DFT-PBEsol gives Pb2ZrO4 in I4/mmm (at 12 GPa) a cell volume per atom of 14.4 A^3/atom. MACE-MPA-0 (machine-learned potential) gives intermetallic TiCu2Zn in P4/mmm, #123 (remark: doubtful: it relaxed to a cell whose proportions differ from the given one's by over 8%) a cell volume per atom of 13.8 A^3/atom. r²SCAN-L predicts that Sc5RhPd4 in P4/mmm (remark: doubtful: it includes the strain energy of another functional's geometry) has a formation energy per atom of -0.88 eV atom⁻¹. optB88-vdW predicts that TiPo in P63/mmc has a cell volume per atom of 23.7 A^3/atom. In experiments on it, the volume is 22.66 Å³/atom (diffraction). DFT-PBEsol gives intermetallic Cu6AgAuZn4 in I4/mmm, #139 (remark: without LO-TO splitting) a highest Γ-point phonon frequency of 230 cm⁻¹. HSE06+D3(BJ) predicts that AgC4P3 in Ima2 has a computed band-gap energy of 0.48 eV. PBEsol+DMFT predicts that SnSiFe6Ge4 in P6/mmm, #191 has a max. long-lived d moment (PM state) of 1.009 μB, a largest instantaneous d-shell moment m_inst of 1.922 μB and a m*/m_band of 2.514. MACE-MPA-0 (machine-learned potential) gives V2WNb2 in R-3m a polycrystalline shear modulus in the Voigt-Reuss-Hill approximation of 28.75 GPa, a Young's modulus E in the Hill approximation of 82.25 GPa, a second-order elastic constant C11 of 242.5 GPa, a second-order elastic constant C12 of 175.7 GPa, a second-order elastic constant C13 of 176.8 GPa and a second-order elastic constant C33 of 228.1 GPa. MACE-MPA-0 (machine-learned potential) gives intermetallic Nb3MoRu2 in P4/mmm, #123 a polycrystalline shear modulus in the Voigt-Reuss-Hill approximation of 66.42 GPa, a Young's modulus E in the Hill approximation of 181.5 GPa, a second-order elastic constant C11 of 323.2 GPa, a second-order elastic constant C12 of 196.7 GPa, a second-order elastic constant C13 of 166.4 GPa and a second-order elastic constant C33 of 336.6 GPa. DFT-PBEsol gives La2Cd2Ge (lanthanum cadmium germanide) in Cmcm, #63 a density of states within about 0.2 eV of the Fermi energy of 0.927 states/eV per atom. SevenNet-l3i5 (machine-learned potential) gives Ti2MnCdC in P4/mmm a polycrystalline shear modulus in the Voigt-Reuss-Hill approximation of 52.63 GPa, a Young's modulus E in the Hill approximation of 140.8 GPa, a second-order elastic constant C11 of 254.9 GPa, a second-order elastic constant C12 of 66.72 GPa, a second-order elastic constant C13 of 112.8 GPa and a second-order elastic constant C33 of 204.8 GPa. PBEsol+SOC predicts that Mg2Fe3Ga in R-3m has a density of states within about 0.2 eV of the Fermi energy of 0.913 states/eV per atom, a largest atomic spin magnetic moment of 2.051 μB and a largest orbital moment magnitude on any atom of 0.048 μB. PET-MAD-S 1.6 (machine-learned potential) gives TiMoRu2 in P4/mmm a formation energy per atom of -0.31 eV atom⁻¹. AM05 gives antiperovskite Ni3GaC a cell volume per atom of 10.4 A^3/atom. MACE-MPA-0 (machine-learned potential) predicts that B4NPAs2 in P-4m2, #115 (remark: doubtful: it relaxed to a cell whose proportions differ from the given one's by over 8%) has a cell volume per atom of 11.3 A^3/atom. PET-OMat-S (machine-learned potential) gives Ba2CaTcO6 in I4/m a bulk modulus B0 of 110 GPa. DFT-PBEsol predicts that SrCu3Ge4O12 in Im-3 (remark: doubtful) has an orientationally averaged effective hole mass (harmonic average) of 4.484 m_0. rev-vdW-DF2 gives FeV2S6 (iron vanadium sulfide) in C2/m, #12 (+2% uniaxial strain along [010]) a cell volume per atom of 16.9 A^3/atom. DFT-PBEsol gives Zn2HgS2Te in I-4m2 a formation energy per atom of -0.42 eV atom⁻¹. r²SCAN+rVV10 predicts that Sn4S3SeTe4 in P3m1, #156 has a computed band-gap energy of 0.00 eV. DFT-PBEsol predicts that intermetallic Ir5Al6 in Immm, #71 has an elastic Debye temperature θD of 417.0 K. DFT-r2SCAN gives intermetallic Ir3Rh3Pt2Al8 in Fmm2, #42 (Fmm2 order with 71% unlike pairs) a formation energy per atom of -1.06 eV atom⁻¹. r²SCAN+D3(BJ)-ATM gives Ce2O2Cl5 in Cmmm (-0.75% biaxial strain in the (010) plane) (remark: doubtful) a density of states within about 0.2 eV of the Fermi energy of 0.703 states/eV per atom. SCAN predicts that TaTi4S7Se3 in P3m1, #156 has a computed band-gap energy of 0.00 eV. DFT (LDA) predicts that Hf2MoMn3 in R-3m has a density of states within about 0.2 eV of the Fermi energy of 1.011 states/eV per atom, a spin polarisation in the vicinity of the Fermi level of 29.03 % and a largest atomic spin magnetic moment of 0.924 μB. HSE06+D3 predicts that As2SSe2 in R-3m, #166 (+2.4% uniaxial strain along [11-20], other dimensions held) has a computed band-gap energy of 0.80 eV. Experimentally, unstrained As2SSe2 (amorphous) has an optical gap of 1.62 eV (298 K, photon energy where absorption coefficient is about 8 cm-1, optical transmission). DFT-r2SCAN predicts that KVCl6 (potassium vanadium chloride) in F-43m, #216 (+1% uniaxial strain along [111]) (remark: doubtful) has an effective mass of electrons of 1.93 m_0. DFT-r2SCAN gives Ag2In2STe3 in C2 (at 1.5 GPa) a cell volume per atom of 30.4 A^3/atom. DFT-PBEsol gives intermetallic Pt8Sn in I4/mmm, #139 (-0.8% biaxial strain in the (110) plane) a cell volume per atom of 15.4 A^3/atom. r²SCAN+rVV10 predicts that chromium titanium aluminium carbide in P6_3/mmc, #194 has a magnetic moment per atom of 0.60 Bohr magnetons per atom. MACE-MPA-0 (machine-learned potential) gives Y5OSe4 in I4/m, #87 a bulk modulus B0 of 71 GPa. DFT-r2SCAN predicts that WGeO4 in P4/mmm (at 6 GPa) has a cell volume per atom of 9.4 A^3/atom.